DFT results

CoMn₄Ni₁₅ (P4/mmm, #123) / MACE-MPA-0 (machine-learned potential) / lowest optical phonon at the zone centre (negative if imaginary) 68.04 cm⁻¹
LaLuAl2O6 (P-3m1), at 10 GPa / HSE06+BSE / refractive index at 589 nm with excitons 2.002
Pd3S (Cmcm), +3% uniaxial strain along [100] / r2SCAN meta-GGA / lattice constant a 7.579 Å / lattice constant b 5.315 Å / lattice constant c 6.260 Å / density 9.253 g/cm³ / mean distance to the nearest neighbour 2.312 Å / shortest distance from S to its first shell of neighbours 2.291 Å; vs observed: unstrained Pd3S (Ama2): density 9.57 g/cm³ (single crystal, calculated from measured cell, X-ray)
I₆In₂NaY (R3, #146) / DFT (PBEsol) / bulk modulus 14 GPa
CoFe₂Mn₃ (P2/m, #10), at 12 GPa / HSE12s / density of states within about 0.4 eV of the Fermi level 0.333 states/eV per atom / largest spin moment on one atom 3.781 μB
As₂Se₂TiZr (C2/m, #12) / MS-B86bl (remark: doubtful: it includes the strain energy of another functional's geometry) / energy relative to the Imm2 order 1.578 meV/atom
Al₂As₅In₄N (Pm, #6) / r2SCAN meta-GGA / density 5.184 g/cm³ / mean distance to the nearest neighbour 2.400 Å / lattice constant a 7.070 Å / lattice constant b 4.083 Å / lattice constant c 10.01 Å / β of the conventional cell 90.36 °
Au2MgSiSeTe3 (P1) / PET-MAD-S 1.6 (machine-learned potential) / formation energy -0.3 eV per atom
Ca6VSO7 (F-43m) / r2SCAN meta-GGA / formation energy -2.8 eV per atom
Xe (Im3̄m, #229), under +3.6% shear between [001] and [110] / r2SCAN meta-GGA (remark: doubtful) / hole mass (harmonic mean over directions) 2.067 m_e
Sr3LiPd3 (Cmcm) / r2SCAN meta-GGA / lattice constant a 4.403 Å / lattice constant b 11.14 Å / lattice constant c 14.47 Å / density 5.511 g/cm³ / mean distance to the nearest neighbour 2.881 Å / shortest distance from Sr to its first shell of neighbours 3.114 Å
AtCN (R3m, #160) / DFT-LDA (remark: without LO-TO splitting) / highest zone-center phonon 2194 cm⁻¹
Ga₂Hf₃ (P4/mbm, #127), ε_biax = +3% in the (001) plane, all other strains zero / HSE06 hybrid DFT / calculated band gap 0.0 eV
Co₂CuZr₃ (Cmmm, #65) / DFT (PBEsol) / formation energy -0.2 eV per atom
C₂CuKN₂ (R3̄m, #166) / r2SCAN meta-GGA (remark: doubtful: two programs disagree under PBEsol) / volume 22 Å³ per atom
AuIn₂Ni₂ (I4mm, #107) / r2SCAN meta-GGA / volume 17 Å³ per atom
CSi₁₃ (Imm2, #44) / r2SCAN meta-GGA / formation energy 0.1 eV per atom
Mo3Se5Te (Cm) / rev-vdW-DF2 / volume 21 Å³ per atom
GePt₄S₅ (R3̄m, #166) / HSE06 hybrid DFT / density of states within about 0.2 eV of the Fermi level 0.400 states/eV per atom
C₄H₂₀B₄Cl₂N₂O₆ (P1̄, #2), at 0.5 GPa / HSE06+D3 / lattice constant a 5.160 Å / lattice constant b 8.540 Å / density 1.468 g/cm³ / mean distance to the nearest neighbour 1.151 Å / shortest distance from Cl to its first shell of neighbours 2.054 Å / longest distance from Cl to its first shell of neighbours 2.153 Å
Ga2PN (Amm2) / r2SCAN meta-GGA / calculated band gap 0.2 eV
Au₄CaPt₂ (I4/mmm, #139), under uniaxial strain of +2.4% in the [110] direction / HISS / calculated band gap 0.0 eV
BIn₃P₂Sb₂ (Pm, #6) / MS1 (remark: doubtful: it includes the strain energy of another functional's geometry) / formation energy 0.1 eV per atom
C₄HfNb₂W (R3m, #160) / r2SCAN meta-GGA / elastic constant C33 557.0 GPa / elastic constant C44 240.5 GPa / Poisson's ratio (Hill average) 0.220 / longitudinal speed of sound in a polycrystal 7.381 km/s / transverse speed of sound in a polycrystal 4.420 km/s / elastic Debye temperature 649.5 K
DyInSe2 (R-3m) / DFT (PBEsol) (remark: doubtful) / density of states within about 0.2 eV of the Fermi level 1.860 states/eV per atom
SSeTe₂W₂ (P3m1, #156) / HSE06+D3(BJ) / calculated smallest direct gap 1.508 eV
KO₆RbU₂ (Fm3̄m, #225) / LDA+U / largest spin moment on one atom 0.852 μB
MgCuZn2O4 (I-42m), at 4 GPa / r2SCAN meta-GGA / calculated band gap 0.0 eV
Cd₄GeO₈Si (P2/m, #10), biaxially strained by +1.6% in the (010) plane / PET-MAD-S 1.6 (machine-learned potential) / volume 11 Å³ per atom
AgCl₆RbSi (P312, #149), at 1 GPa / r2SCAN meta-GGA / calculated band gap 3.1 eV
BeLi₂Si (F4̄3m, #216) / PET-OMAD-S (machine-learned potential) / shear modulus (Hill average) 51.87 GPa / Young's modulus (Hill average) 122.8 GPa / elastic constant C11 115.7 GPa / elastic constant C12 39.12 GPa / elastic constant C44 63.59 GPa / Poisson's ratio (Hill average) 0.183
Fe₃Sn (P6₃/mmc, #194) / r2SCAN meta-GGA / magnetic moment 2.0 μB per atom; vs observed: net moment 1.7 μB/atom (at 2 K, by SQUID magnetometry, on a single crystal)